Crystal, Symmetry, System, Theory, Remark, Result, lab value
SnSiO4, R-3m, -, SevenNet-0+D3(BJ) (machine-learned potential), -, C44 16.45 GPa; ν_VRH 0.385; polycrystalline longitudinal sound velocity 7.162 km s⁻¹; polycrystalline shear wave velocity 3.098 km s⁻¹; Debye temperature from elastic constants 370.0 K, -
rhombohedral La2LuAlO6, "R-3, #148", -, hybrid DFT (HSE06), -, computed smallest valence-to-conduction band gap at the same k-point 6.387 eV, -
cubic molybdic oxide, -, lattice fixed to that of ReO3, PET-OMat-S (machine-learned potential), without LO-TO splitting, highest optical phonon frequency at Γ 541 cm⁻¹, "unstrained MoO3 (orthorhombic alpha, Pnma): highest zone-centre phonon 996 cm⁻¹ (300 K, micro-Raman)"
cubic elemental barium, "Im-3m, #229", -, PW91, -, density of states within about 0.2 eV of the Fermi energy 1.253 states/eV per atom; average Fermi velocity 3.796 10⁵ m/s; arithmetic mean of the Voigt and Reuss shear moduli 5.82 GPa; Hill-averaged Young's modulus 14.38 GPa; C11 12.16 GPa; C12 7.47 GPa, "shear modulus 4.86 GPa, Young's modulus 12.7 GPa (293 K, low reliability), C11 12.6 GPa (single crystal), C12 8 GPa (single crystal)"
tetragonal AgCu, "P4/mmm, #123", uniaxial strain ∥ [001]: -1.5%, DFT-LDA, "doubtful: the k-mesh, or the interpolation on it, may be too coarse", strain energy Es 1.048 meV/atom; axial stress under uniaxial loading (tensile positive) -1.345 GPa, -
monoclinic ZrSi2O6, "C2/c, #15", -, DFT (PBE), -, heat of formation -3.00 eV atom⁻¹, -
zinc-blende GaP, F-43m, -, PBE+D3(BJ), doubtful, average electron effective mass 0.31 m0, "electron mass 0.25 m_e (n-type, cyclotron mass, B along [100], pulsed-field cyclotron resonance)"
Ge3S2Se, P-3m1, -, PET-MAD-S 1.6 (machine-learned potential), -, lowest zone-center optical phonon frequency (negative if imaginary) -133.3 cm⁻¹, -
IrCu2Ti, F-43m, -, DFT (PBEsol), -, volume per atom 13.2 Å³ per atom, -
monoclinic Cd3HgTe4, "Cm, #8", (100) plane strained biaxially by -1%, MACE-MPA-0 (machine-learned potential), -, strain energy Es 1.499 meV/atom; average of the two in-plane principal stresses (tension taken as positive) -0.658 GPa, -
tetragonal Tl5Sb4Bi, "I-4m2, #119", -, PET-OMAD-S (machine-learned potential), -, B0 37 GPa, -
trigonal GaIn3N4, "P3m1, #156", +1.8% [11-20]/[0001] shear strain, DFT (PBEsol), -, strain energy Es 0.745 meV/atom; σ_shear 0.925 GPa, -
rhombohedral RbLuAsI, "R3m, #160", at 2 gigapascals, DFT (PBEsol), -, volume per atom 30.9 Å³ per atom, -
Pb2ZrRuO6, P4mm, -, hybrid DFT (HSE06), -, computed energy gap 0.00 eV, -
tetragonal NbWO4, "I-4m2, #119", "+2.25% [100] uniaxial strain, lateral dimensions fixed", DFT-LDA, -, density of states within about 0.2 eV of the Fermi energy 0.238 states/eV per atom; strain energy Es 12.22 meV/atom; axial stress under uniaxial loading (tensile positive) 15.82 GPa, -
Al4PSb3, Cmmm, -, DFT (r2SCAN), -, heat of formation 0.25 eV atom⁻¹, -
orthorhombic WCu, "Pmma, #51", -, DFT (PBEsol), -, heat of formation 0.36 eV atom⁻¹, -
trigonal Pb2SnI6, "P3m1, #156", -, rev-vdW-DF2, -, cell length a 4.541 Å; unit-cell edge length c 21.12 Å; crystallographic density Dx 5.700 g/cm3; average nearest-neighbor distance ⟨dNN⟩ 3.234 Å; min. Sn–1NN distance 3.210 Å; longest Sn–X distance (X = first-shell neighbor) 3.210 Å, -
trigonal CdZn5STe5, "P3m1, #156", -, PET-MAD-S 1.6 (machine-learned potential), -, C44 18.23 GPa; ν_VRH 0.301; polycrystalline longitudinal sound velocity 3.744 km s⁻¹; polycrystalline shear wave velocity 1.996 km s⁻¹; Debye temperature from elastic constants 218.6 K, -
monoclinic Al6Te2Se3S, "Cm, #8", -, HSE06@PBE, -, computed smallest valence-to-conduction band gap at the same k-point 1.893 eV, -
orthorhombic bismuth selenide bromide, "Pnma, #62", uniaxial strain ∥ [100]: +1.6%, PBE+D3(BJ), -, volume per atom 29.3 Å³ per atom, -
orthorhombic PVO4, "Cmcm, #63", (001) plane strained biaxially by -1.5%, DFT (r2SCAN), -, total magnetic moment per atom 0.33 μ_B/atom, -
Co2Ni2SiGe, Pm, -0.75% uniaxial strain along [001], DFT (PBE), -, volume per atom 11.3 Å³ per atom, -
monoclinic HfZrTi2Si8, "Cm, #8", -, PET-OMAD-S (machine-learned potential), -, arithmetic mean of the Voigt and Reuss shear moduli 94.72 GPa; Hill-averaged Young's modulus 229.0 GPa; ν_VRH 0.209; polycrystalline longitudinal sound velocity 6.877 km s⁻¹; polycrystalline shear wave velocity 4.172 km s⁻¹; Debye temperature from elastic constants 556.5 K, -
tetragonal Cd3S2Se, "I-4m2, #119", -, DFT (PBEsol), -, arithmetic mean of the Voigt and Reuss shear moduli 16.66 GPa; Hill-averaged Young's modulus 45.64 GPa; C11 86.67 GPa; C12 36.71 GPa; C13 51.99 GPa, -
rhombohedral In3GaO6, "R3, #146", (11-20) plane strained biaxially by +2.4%, DFT (PBEsol), -, strain energy Es 10.33 meV/atom; average of the two in-plane principal stresses (tension taken as positive) 5.609 GPa, -
monoclinic SbGa2Al3N6, "Cm, #8", -, MACE-MPA-0 (machine-learned potential), -, lowest zone-center optical phonon frequency (negative if imaginary) 104.1 cm⁻¹, -
monoclinic SnWO5, "Cc, #9", "-3% [010] uniaxial strain, lateral dimensions fixed", DFT (r2SCAN), doubtful, directional harmonic mean hole mass ⟨1/mh*⟩⁻¹ 6.869 m0; strain energy Es 7.134 meV/atom, -
ZrAl, P4/mmm, -0.8% uniaxial strain along [001], DFT (r2SCAN), -, density of states within about 0.2 eV of the Fermi energy 0.682 states/eV per atom; average Fermi velocity 5.236 10⁵ m/s; strain energy Es 0.324 meV/atom; axial stress under uniaxial loading (tensile positive) -0.868 GPa, -
rhombohedral Hf2Ti3N5, "R-3m, #166", (0001) plane strained biaxially by +2%, DFT (PBE), -, density of states within about 0.2 eV of the Fermi energy 0.403 states/eV per atom; strain energy Es 12.34 meV/atom; average of the two in-plane principal stresses (tension taken as positive) 9.384 GPa, -
tetragonal CuSnO2, "P4mm, #99", (001) plane strained biaxially by +1.5%, DFT-LDA, doubtful, density of states within about 0.2 eV of the Fermi energy 0.426 states/eV per atom; average Fermi velocity 3.441 10⁵ m/s, -
tetragonal Lu2Pd2Sn, "P4/mbm, #127", lattice fixed to that of Lu2Pd2Pb, DFT (PBEsol), -, density of states within about 0.2 eV of the Fermi energy 0.520 states/eV per atom, -